Calculated properties

Formula	Symmetry	Case	Method	Remark	Result	experiment
Hf3AlB8	P6/mmm	-	r2SCAN meta-GGA	-	modulus of elasticity in shear 167 GPa; Young's modulus E 405 GPa	-
Y2O3	R-3c	-	r2SCAN meta-GGA	-	computed bandgap 5.06 eV	Y2O3 (bixbyite, Ia-3): band gap = 5.5 eV
KSmPdO3	C2/m	-	HSE06, of the electrons alone, at long wavelengths	-	n_max − n_min 0.310; refr. index 2.071	-
Y5AlS4	I4/m	-	r2SCAN meta-GGA	-	net magnetic moment μ 0.00 Bohr magnetons per atom	-
Nb5Ga3	I4/mcm	(101) surface	DFT (PBEsol)	-	work function Φ 4.11 eV	-
spinel CdIn2O4	-	-	AMSET without the carriers' screening of phonons (r2SCAN's bands fitted to HSE06's, with spin-orbit coupling)	-	n-type carrier mobility at 900 K computed with AMSET 29 cm²/Vs; maximum n-type power factor at 900 K (AMSET) 3.2 μW/(cm K²); Seebeck coefficient calculated with AMSET at 900 K and an electron concentration of 10¹⁹ cm⁻³ -242 uV/K; ZT at optimal n-type doping (T = 900 K, assumed κL) 0.23; μe (AMSET, 900 K, second-best axis) 29 cm²/Vs; intrinsic electron–polar-phonon scattering rate at 900 K 244.7 per ps	-
Fe2C	Pnnm	-	r2SCAN meta-GGA	-	D_calc 7.24 g cm⁻³; E_hull (compound itself excluded from the hull) 199 meV atom⁻¹; atomization energy per atom 5.45 eV/atom; density of states at the Fermi level 0.53 per eV per atom	Fe2C (phase not stated): density = 7.16 g/cm³ (X-ray density)
TlICl4	I4/mcm	temperature: 300	Boltzmann equation in r2SCAN	-	average phonon broadening relative to mode frequency at room temperature from the BTE with the r2SCAN functional 12.11 %	-
Sc3VC4	Immm	-	r2SCAN meta-GGA	-	net magnetic moment μ 0.00 Bohr magnetons per atom	-
TlAlSiO4	P2_1/c	-	r2SCAN meta-GGA	-	computed bandgap 3.95 eV	-
Cu2HgSiTe2S2	C2	-	r2SCAN+rVV10	-	mean atomic volume 23.0 Å3/atom	-
ZrCu2Zn	Fm-3m	-	isotropic Eliashberg theory in PBEsol	-	isotropic Eliashberg Tc 0.0 K	-
Sr3Ga2As4	C2/c	-	Boltzmann equation in r2SCAN+rVV10	-	proportion of κL due to wave-like phonon tunnelling at room temperature (Boltzmann equation, r2SCAN) 10.76 %; κL anisotropy (max/min) at room temperature from the r²SCAN phonon BTE 1.42; lowest principal lattice thermal conductivity at room temperature from the phonon Boltzmann equation with r2SCAN force constants 1.41 W/m·K; average phonon broadening relative to mode frequency at room temperature from the BTE with the r2SCAN functional 1.72 %; directionally averaged lattice thermal conductivity κL at room temperature from the r2SCAN phonon BTE 1.80 W/m·K; direction-averaged lattice thermal conductivity κL for 20 nm grains at room temperature from dispersion-corrected r2SCAN 0.907 W/m·K	-
(221)-oriented Cu3Au-type ScIr3 surface	-	-	r2SCAN meta-GGA	-	E_surf 2.32 J/m^2	-
Mg3MoN4	Pmn2_1	-	HSE06 with spin-orbit coupling, on the junction's k-mesh	-	computed bandgap of the junction crystal including SOC 4.24 eV	-
AgZn2InPo4	I-42m	-	r2SCAN meta-GGA	-	net magnetic moment μ 0.00 Bohr magnetons per atom	-
kesterite Ag2ZnSiSe4	-	temperature: 300, grain: 20, mass of: Si, mass: 74.0	Boltzmann equation in PET-MAD, on a structure that the potential relaxed and DFT didn't, with Si's mass set to 74	-	average lattice thermal conductivity at room temperature from the Boltzmann transport equation (machine-learned potential, mass of one element changed) 0.56 W/m·K; lattice thermal conductivity along the most conductive direction at room temperature from the Boltzmann transport equation (machine-learned potential, atomic mass of one element changed) 0.60 W/m·K; lattice thermal conductivity along the least conductive direction at room temperature (BTE, machine-learned potential, atomic mass of one element changed) 0.49 W/m·K; ratio of maximum to minimum directional lattice thermal conductivity at room temperature from the Boltzmann transport equation with a machine learning potential and a modified atomic mass for one element 1.21; mean lattice thermal conductivity κl at room temperature from Boltzmann transport using an ML potential, with all elements monoisotopic and one assigned a different mass 0.56 W/m·K; mean relative phonon linewidth at room temperature (BTE, machine-learning potential, one element's mass changed) 6.04 %	-
LuV2O6	P-1	-	r2SCAN+U	-	bulk modulus K 110 GPa	-
TbCrO4	I4_1/a	gap: own, wavelength: 193, period: 100, width: 30, height: 150	r2SCAN+U, with independent particles	-	index of refraction of the film at 193 nm 2.41; imaginary part of the film's refractive index at 193 nm 1.25	-
Ta4MoC4	I4/m	-	r2SCAN, for the best-conducting or the mean polarisation	above a zero of ε1 at 2.17 eV that is too damped to count	lowest plasmon resonance energy (max-conductivity or avg. polarization) 23.78 eV	-
CeMnTeO6	P-31c	-	r2SCAN+U	-	ΔHf -2.26 eV/atom	-
Hf2TcAl	Fm-3m	(211) surface	r2SCAN meta-GGA	-	work function Φ 3.56 eV	-
KTa2Te4	C2/m	-	r2SCAN, for the best-conducting or the mean polarisation	above a zero of ε1 at 0.47 eV that is too damped to count	lowest plasmon resonance energy (max-conductivity or avg. polarization) 16.33 eV	-
RbDyO2	R-3m	-	HSE06 hybrid DFT	4f levels left out	computed bandgap 5.07 eV	-